First-principles data

Q: What does DFT-PBEsol give for BaSiF6 (space group R-3m)?
A: The heat of formation is -3.58 eV per atom.
Experiment gives it a formation enthalpy of -2952 kJ/mol (standard-value table reproduced from Lange's Handbook).

Task: estimate the hybrid DFT (HSE06) result for hafnium titanium germanide (HfTiGe) (space group I4/mmm).
Answer: heat of formation -0.72 eV per atom

Task: estimate the SCAN result for sodium mercury sulfide (Na2HgS2) (space group I4/mmm) (remark: doubtful: it includes the strain energy of another functional's geometry).
Answer: heat of formation -0.91 eV per atom

Task: estimate the DFT (r2SCAN) result for intermetallic Zr3Zn2In (space group P4/mmm).
Answer: heat of formation -0.33 eV per atom

Task: estimate the DFT-PBEsol result for sodium lithium gallium iodide (Na2LiGaI4) (space group I4/mmm).
Answer: heat of formation -1.15 eV per atom

Q: What does DFT (r2SCAN) give for zirconium lead oxide (ZrPbO4) (space group I-4m2)?
A: The heat of formation is -2.27 eV per atom.

Task: estimate the hybrid DFT (HSE06) result for AgPS (space group Pnma).
Answer: heat of formation -0.17 eV per atom

Task: estimate the MACE-MPA-0 (machine-learned potential) result for AgInSO5 (space group C2/c).
Answer: heat of formation -1.33 eV per atom

Q: What does DFT (r2SCAN) give for BaTaNO2 (space group P4mm)?
A: The heat of formation is -2.65 eV per atom.

Task: estimate the hybrid DFT (HSE06) result for ordered Hg0.25Zn0.75S0.5Te0.5 (space group R3m).
Answer: heat of formation -0.59 eV per atom

Task: estimate the hybrid DFT (HSE06) result for ordered Zr0.75Ti0.25Si (space group Cm).
Answer: heat of formation -0.95 eV per atom

Q: What does hybrid DFT (HSE06) give for intermetallic BaMn2Sn2 (space group I4/mmm)?
A: The heat of formation is -0.46 eV per atom.

Q: What does MACE-MPA-0 (machine-learned potential) give for InPd2Cu (space group Fm-3m)?
A: The heat of formation is -0.40 eV per atom.

Q: What does MACE-MPA-0 (machine-learned potential) give for tantalum aluminum germanide (Ta6AlGe) (space group Pm-3)?
A: The heat of formation is -0.21 eV per atom.

Q: What does hybrid DFT (HSE06) give for lanthanum copper silicide (LaCu3Si) (space group P4mm) (remark: doubtful: it includes the strain energy of another functional's geometry)?
A: The heat of formation is -0.35 eV per atom.

Task: estimate the r2SCAN+D3(BJ)-ATM result for lutetium tantalum oxide (LuTaO4) (space group Cmcm).
Answer: heat of formation -3.35 eV per atom

Q: What does hybrid DFT (HSE06) give for intermetallic V2MoMn (space group F-43m)?
A: The heat of formation is 0.31 eV per atom.

Q: What does hybrid DFT (HSE06) give for ordered MgIn0.5Ga0.5 (space group P4/mmm)?
A: The heat of formation is -0.12 eV per atom.

Q: What does MACE-MPA-0 (machine-learned potential) give for Ag2CdSiSe2Te2 (space group C2)?
A: The heat of formation is -0.28 eV per atom.

Q: What does DFT (r2SCAN) give for intermetallic MgLa2Ag (space group Fm-3m)?
A: The heat of formation is -0.13 eV per atom.

Task: estimate the DFT (LDA) result for calcium hafnium nitride (CaHfN2) (space group R-3m) (remark: doubtful: it includes the strain energy of another functional's geometry).
Answer: heat of formation -1.93 eV per atom

Q: What does DFT (r2SCAN) give for intermetallic Ag2LaZn3 (space group P6/mmm)?
A: The heat of formation is -0.29 eV per atom.

Task: estimate the PET-MAD-S 1.6 (machine-learned potential) result for BaSr3SSe3 (space group Pmmm).
Answer: heat of formation -2.41 eV per atom

Task: estimate the DFT-PBEsol result for Li2PbGeSeS3 (space group Cm).
Answer: heat of formation -0.82 eV per atom

Task: estimate the optB88-vdW result for BaPbC4N4S4 (space group C2) (remark: doubtful: it includes the strain energy of another functional's geometry).
Answer: heat of formation -0.34 eV per atom

Task: estimate the PET-OMAD-S (machine-learned potential) result for ordered Mg0.25Hg0.5Zn0.25S (space group P3m1).
Answer: heat of formation -0.63 eV per atom

Q: What does DFT (r2SCAN) give for ordered Ba0.5Sr2.5SiO5 (space group Fmm2)?
A: The heat of formation is -3.18 eV per atom.

Task: estimate the DFT (LDA) result for strontium bismuth zirconium oxide (SrBi2ZrO6) (space group R-3).
Answer: heat of formation -2.61 eV per atom

Task: estimate the PET-OMat-S (machine-learned potential) result for full-Heusler TiFe2Sn.
Answer: heat of formation -0.28 eV per atom

Task: estimate the TM result for Be4Te3O (space group Amm2).
Answer: heat of formation -0.50 eV per atom

Task: estimate the MS2 result for VTaC2 (space group P4mm) (remark: doubtful: it includes the strain energy of another functional's geometry).
Answer: heat of formation -0.47 eV per atom

Q: What does SevenNet-0 (machine-learned potential) give for copper telluride (Cu3Te2) (space group P4mm)?
A: The heat of formation is -0.02 eV per atom.